First-principles data

r2SCAN meta-GGA predicts that Pb<sub>2</sub>GeSi<sub>3</sub>C<sub>3</sub>Sn<sub>3</sub> (Cm, #8) (remark: doubtful) has a density of states N(E) averaged over approximately E<sub>F</sub> ± 0.4 eV of 0.205 states/eV per atom.

DFT-LDA predicts that arsenic incorporated on the germanium sublattice (next to 1 Si and 3 Sn) in Sn<sub>2</sub>SiGe<sub>3</sub> (P3m1, #156) (site fraction 1/12) has a density of states N(E) averaged over approximately E<sub>F</sub> ± 0.4 eV of 0.142 states/eV per atom.

DFT (PBEsol) predicts that TiNbO<sub>4</sub> (Cmmm, #65) (remark: doubtful) has a density of states N(E) averaged over approximately E<sub>F</sub> ± 0.4 eV of 0.468 states/eV per atom.

optB86b-vdW predicts that a sheet of Ge2SSe (Pmc21) (1 layer) has a calculated E<sub>g</sub>^dir of 1.447 eV. In the lab, bulk Ge2SSe (alloy, Pnma) shows a smallest direct gap of 1.38 eV (polarised absorption and photoreflectance).

PBE+D3(BJ) predicts that a sheet of WSTe (P6<sub>3</sub>mc, #186) (2 layers thick) (remark: doubtful) has a CBM depth below vacuum of 3.0 eV.

DFT (PBEsol) gives a neutral B vacancy in B2Te5 (I4/m) (28-atom cell, Te-rich) a ΔE<sub>f</sub> of 1.2 eV.

DFT (PBEsol) predicts that the (110) face of aluminium antimonide (F-43m, #216) (slab thickness = 8.7 Å) has a surface energy per unit area of 0.6 J/m².

SCAN gives chalcopyrite ZnGeP2 (I-42d) (remark: doubtful: it includes the strain energy of another functional's geometry) a ΔH<sub>f</sub> of -0.3 eV/atom. When it is measured, the formation enthalpy is -96.7 kJ/mol.

r2SCAN meta-GGA predicts that Ni4Pt2GeSi5 (Pm) (remark: doubtful: it includes the strain energy of another functional's geometry) has a ΔE<sub>mix</sub> vs. Pm Ni<sub>6</sub>GeSi<sub>5</sub> and Pm Pt<sub>6</sub>GeSi<sub>5</sub> of 25.90 meV per atom.

rSCAN predicts that a neutral sulfur-on-selenium antisite in a sheet of WSSe (36-atom host supercell) (remark: doubtful) has an E<sub>vac</sub> − E<sub>VBM</sub> of 6.0 eV.

DFT-LDA predicts that Bi substituting for Nb in NbWSe4 (P-3m1) (25% Bi) has a density of states N(E) averaged over approximately E<sub>F</sub> ± 0.4 eV of 0.397 states/eV per atom.

DFT (PBEsol) gives the (010) face of PdAuSn<sub>8</sub> (C222, #21) (slab thickness = 11.5 Å) a surface energy per unit area of 0.5 J/m².